DFT results

Q: What does LAK give for Ag2CdSnS2Se2 (space group Fmm2)?
A: The CBM effective mass is 0.13 m₀.

Q: What does GFN1-xTB (tight binding) give for Zr3S2Se4 (space group R3) (at 0.5 GPa) (remark: doubtful: it relaxed to a cell whose proportions differ from the given one's by over 8%; without LO-TO splitting)?
A: The highest Γ-point phonon frequency is 262 cm⁻¹.

Q: What does HSE give for AgBO2 (space group I-42d)?
A: The calculated direct band gap is 3.356 eV.

Task: estimate the HSE result for alpha-SnSe (space group Pnma) (under +2.25% shear between [010] and [100]) (remark: doubtful: the cell may not be fully relaxed).
Answer: calculated bandgap 1.06 eV
In experiments on unstrained SnSe (layered orthorhombic, Pnma), the band gap is 0.86 eV (298 K).

Task: estimate the optB88-vdW result for Sb2Se2Te (space group R3m) (remark: without LO-TO splitting).
Answer: highest Γ-point phonon frequency 182 cm⁻¹

Task: estimate the vdW-DF-cx result for BaPtS6 (space group P-1) (remark: doubtful).
Answer: hole effective mass (harmonic mean over directions) 1.177 m₀

Task: estimate the PET-OMat-S (machine-learned potential) result for ScNi5 (space group F-43m).
Answer: Voigt–Reuss–Hill shear modulus 75.01 GPa, Hill Young's modulus E_H 194.8 GPa, elastic stiffness c11 245.1 GPa, elastic stiffness c12 119.2 GPa, elastic stiffness c44 84.35 GPa and ν (Hill average) 0.298

Q: What does r²SCAN give for Zn4InGaO7 (space group P63/mmc) (under biaxial strain of -1.2% in the (11-20) plane)?
A: The lattice parameter c is 32.44 angstrom, the crystallographic density D_x is 6.128 g/cc, the nearest-neighbor distance averaged over all atoms is 1.957 angstrom, the min. Ga–1NN distance is 1.891 angstrom, the maximum first-shell bond length around gallium is 1.954 angstrom and the perpendicular strain ε_⊥ along the (11-20) normal is 1.327 %.
Experimentally, unstrained Zn4InGaO7 (P63/mmc) has a = 3.285, c = 32.906 Å (single crystal, single-crystal XRD).

Q: What does PET-MAD-S 1.6+D3(BJ) (machine-learned potential) give for LaHAt2 (space group P63/mmc)?
A: The frequency of the lowest Γ-point optical mode (negative values denote imaginary frequencies) is 15.08 cm⁻¹.

Task: estimate the PET-OMat-S+D3(BJ) (machine-learned potential) result for AgZn2GaSe4 (space group I-42m) (-2.4% [110] uniaxial strain).
Answer: atomic volume 23.5 Å³ per atom

Task: estimate the HSE result for HfSc3Ni2 (space group Fmm2).
Answer: near-Fermi-level density of states (DOS, window half-width ≈ 0.2 eV) 1.028 states/eV per atom

Task: estimate the HSE result for La2RuRhGe2 (space group P-4m2) (remark: doubtful: it includes the strain energy of another functional's geometry).
Answer: formation energy per atom -0.96 eV atom⁻¹

Q: What does HSE06+D3 give for Li2TeIBr5 (space group Cm) (-1% [100] uniaxial strain) (remark: without LO-TO splitting)?
A: The highest Γ-point phonon frequency is 266 cm⁻¹.

Q: What does mBJ give for MgCd2O3 (space group P3m1)?
A: The calculated direct band gap is 1.883 eV.

Task: estimate the GFN1-xTB (tight binding) result for InGa2AlP4 (space group P-42m) (-0.5% biaxial strain in the (001) plane).
Answer: atomic volume 22.7 Å³ per atom

Task: estimate the r2SCAN+D4 result for Ba2CdF6 (space group P-3m1) (lattice fixed to that of Ba2MgF6) (remark: without LO-TO splitting).
Answer: highest Γ-point phonon frequency 516 cm⁻¹

Q: What does GGA-PBEsol give for MoSi4C5 (space group P3m1)?
A: The frequency of the lowest Γ-point optical mode (negative values denote imaginary frequencies) is 79.89 cm⁻¹.

Task: estimate the MACE-MPA-0 (machine-learned potential) result for Ga2Al5As2Sb5 (space group R3m).
Answer: atomic volume 27.9 Å³ per atom

Q: What does WC give for wurtz-stannite MgCu2SiS4 (under biaxial strain of +1% in the (001) plane)?
A: The calculated direct band gap is 1.631 eV.
Measurements on unstrained MgCu2SiS4 (Pmn21) find a band gap of 3.2 eV (powder, UV/Vis/NIR diffuse reflectance).

Q: What does r²SCAN give for TiCoGe (space group P-62m) (-3.6% strain along the [11-20] axis, no transverse cell relaxation)?
A: The nearest-neighbor distance averaged over all atoms is 2.412 angstrom, the min. Co–1NN distance is 2.325 angstrom and the maximum first-shell bond length around cobalt is 2.962 angstrom.

Task: estimate the GGA-PBEsol result for ScCd3AlO6 (space group R3m) (lattice fixed to that of ScZn3AlO6) (remark: doubtful).
Answer: average high-frequency dielectric constant 4.821 and static refractive index n(0) averaged over directions 2.196

Q: What does optB88-vdW give for Pt5AlGe (space group P4/mmm)?
A: The atomic volume is 16.2 Å³ per atom.

Q: What does r²SCAN give for SrYAg2 (space group P4/mmm) (lattice fixed to that of SrCaAg2)?
A: The electrical resistivity at 300 K is 22.6 micro-ohm cm.

Q: What does GGA-PBEsol give for Ca2CdIn (space group P4/mmm)?
A: The near-Fermi-level density of states (DOS, window half-width ≈ 0.2 eV) is 0.549 states/eV per atom, the average band velocity magnitude at E_F is 5.929 10⁵ m/s, the Drude ħω_p (rms average over x, y and z) is 5.356 eV, the ω_p (basal plane) is 5.650 eV, the c-axis Drude plasma frequency is 4.712 eV and the ⟨ρλ⟩ (orientational average) is 13.83 10⁻¹⁶ Ω m².

Q: What does r2SCAN50 give for In4NPSbAs (space group I-4)?
A: The atomic volume is 24.2 Å³ per atom.

Task: estimate the rev-vdW-DF2 result for Cs2LiIrBr6 (space group P-3m1).
Answer: frequency of the lowest Γ-point optical mode (negative values denote imaginary frequencies) 45.08 cm⁻¹

Q: What does HSE give for BaAuO2 (space group P63/mmc) (under +3.38% shear between [0001] and [11-20]) (remark: doubtful: the cell isn't fully relaxed)?
A: The frequency of the lowest Γ-point optical mode (negative values denote imaginary frequencies) is -582.7 cm⁻¹.

Task: estimate the BEEF-vdW result for LaVO4 (space group I41/a) (starting from the I41/a structure).
Answer: atomic volume 13.9 Å³ per atom
Experimentally, LaVO4 (P21/c) has a volume of 13.91 Å³/atom (diffraction).

Q: What does DFT-LDA give for ordered PbS0.4Te0.6 (space group C2/m) (remark: doubtful)?
A: The CBM effective mass is 0.11 m₀.

Task: estimate the HSE result for CuAlSn2O6 (space group R3).
Answer: formation energy per atom -1.70 eV atom⁻¹

Task: estimate the SOGGA result for NbNi2 (space group Immm).
Answer: near-Fermi-level density of states (DOS, window half-width ≈ 0.2 eV) 0.724 states/eV per atom and average band velocity magnitude at E_F 3.925 10⁵ m/s

Task: estimate the SevenNet-0 (machine-learned potential) result for ordered CuIn0.5Ga0.5Se2 (space group I-4) (remark: without LO-TO splitting).
Answer: highest Γ-point phonon frequency 207 cm⁻¹